First-principles data

With r2SCAN meta-GGA, we obtain for monoclinic Na2MgPt2O6 [C2/m, No. 12] a calculated band gap of 2.39 eV. Calculations on CaAl2 [P63/mmc] with r2SCAN meta-GGA yield a calculated band gap of 0.00 eV. Calculations on rhombohedral bismuth(III) telluride [R3m, No. 160] with HSE06 hybrid DFT yield a calculated band gap of 0.72 eV. Experiment gives Bi2Te3 (rhombohedral tetradymite, R-3m) a band gap of 0.15 eV (spectroscopy). With HSE06 hybrid DFT, we obtain for monoclinic K2(HF)4(HF2)F [P21/c, No. 14] a calculated band gap of 9.62 eV.